In the lab, Ni3Mn (Pm-3m) shows an ordered moment of 3.18 μB (powder, for Mn, ordered, W = 0.905, neutron diffraction). Within DFT-PBE, L12 Ni3Mn is found to have an electronic DOS in a window of about ±0.2 eV centered on the Fermi energy of 1.045 states/eV per atom, a spin polarization around the Fermi energy of 10.34 % and a maximum local spin moment of 3.044 μB.
Ti2SnO6 (C2) (+1% biaxial strain in the (001) plane) was studied in DFT-r2SCAN, where its mean atomic volume equals 18 A^3/atom.
Within DFT-PBEsol, Na6PBi (R-3m) (+3.6% equibiaxial strain in (0001), other strain components zero) is found to have a ΔE vs. the undeformed cell of 9.663 meV per atom and a mean biaxial stress (tension positive) of 1.859 GPa.
In2BPSb2 (P3m1) was studied in PBEsol+D3(BJ), where its electronic DOS in a window of about ±0.2 eV centered on the Fermi energy equals 0.158 states/eV per atom.
Within LDA+SOC, AlB2-type Al2Th (+2.4% strain along [0001], no Poisson relaxation) is found to have a calculated bandgap energy of 0.0 eV.
AsGa2AlSb4 (P-4m2) was studied in LAK, where its calculated bandgap energy equals 0.0 eV.
TaNb3As2P2 (Cm) (+1% biaxial strain in the (001) plane) was studied in DFT-PBEsol, where its maximum distance from P to its first-shell neighbors equals 2.553 Å and its relative change in the (001) interplanar spacing equals -0.823 %.
Within SevenNet-0 (machine-learned potential), InGa3As2Sb2 (Pm) is found to have a lowest optical phonon frequency at Γ (imaginary shown as negative) of 42.53 cm⁻¹.
Mo2S3Se (Pmm2) was studied in DFT (LDA), where its calculated smallest direct gap equals 1.238 eV.
Within TPSS, InSbTe3 (R3m) (remark: doubtful: it includes the strain energy of another functional's geometry) is found to have a ΔE_f of -0.2 eV atom⁻¹.
In experiments on Al0.75Ga0.25N (alloy, wurtzite, P63mc), the band gap is 5.25 eV (film, 300 K, deep-UV photoluminescence). GaAl3N4 (Pm-3m) (ε_biax = +1.5% in the (001) plane) was studied in HSE06@PBE, where its calculated bandgap energy equals 2.9 eV.
Within DFT-PBEsol, AuCuSn2 (P-31m) (+1.2% uniaxial strain along [1-100]) is found to have a mean atomic volume of 21 A^3/atom.
When unstrained SiC (cubic, F-43m) is measured, the smallest direct gap is 6.0 eV (300 K). Within GFN1-xTB (tight binding), 4H-silicon carbide (+2.4% equibiaxial strain in (0001), other strain components zero) is found to have a calculated smallest direct gap of 3.125 eV.
Ir3TiO8 (Cmmm) was studied in SCAN, where its electronic DOS in a window of about ±0.4 eV centered on the Fermi energy equals 0.392 states/eV per atom.
TaHfC2 (C2/m) (C2/m configuration) was studied in rSCAN, where its electronic DOS in a window of about ±0.4 eV centered on the Fermi energy equals 0.244 states/eV per atom.
Zr2YNaO6 (Amm2) (at 6 GPa) was studied in DFT-PBE, where its m_e* equals 0.49 m0.
Within DFT-PBE, a sheet of CoC2N2S2 is found to have a lowest optical phonon frequency at Γ (imaginary shown as negative) of -69.97 cm⁻¹.
Re2AgGa (P4/mmm) (at 4 GPa) was studied in DFT-PBEsol, where its electronic DOS in a window of about ±0.2 eV centered on the Fermi energy equals 0.819 states/eV per atom and its average band velocity magnitude at E_F equals 4.546 10⁵ m/s.
Zn2MgO3 (P3m1) (+1.5% equibiaxial strain in (10-10), other strain components zero) was studied in DFT-PBEsol, where its average nearest-neighbor distance equals 1.992 Å, its shortest Zn–neighbor distance in the first coordination shell equals 1.993 Å and its maximum distance from Zn to its first-shell neighbors equals 2.006 Å.
half-Heusler CoNbSb (ε_biax = +1.6% in the (001) plane) was studied in DFT-r2SCAN, where its mean atomic volume equals 18 A^3/atom.
VMoHfC2 (R3m) was studied in DFT-PBEsol, where its electronic DOS in a window of about ±0.2 eV centered on the Fermi energy equals 0.314 states/eV per atom, its isotropically averaged Drude plasma energy equals 3.850 eV, its Drude plasma frequency for light polarized in the basal plane equals 3.924 eV, its Drude ħω_p (c-axis component) equals 3.697 eV, its direction-averaged ρλ equals 16.87 10⁻¹⁶ Ω m² and its (ρλ)_ab equals 16.30 10⁻¹⁶ Ω m².
Within r2SCAN+rVV10, V2NdCaO5 (P4/mmm) (in the unit cell of BaNdV2O5) (remark: doubtful) is found to have an electronic DOS in a window of about ±0.2 eV centered on the Fermi energy of 0.681 states/eV per atom.
Within BLYP+U, VTaLi2O6 (P4/m) is found to have a calculated smallest direct gap of 1.113 eV.
A free-standing 2D crystal of GaTlSeTe was studied in DFT-PBE (remark: doubtful), where its valence band maximum below the vacuum level equals 5.1 eV.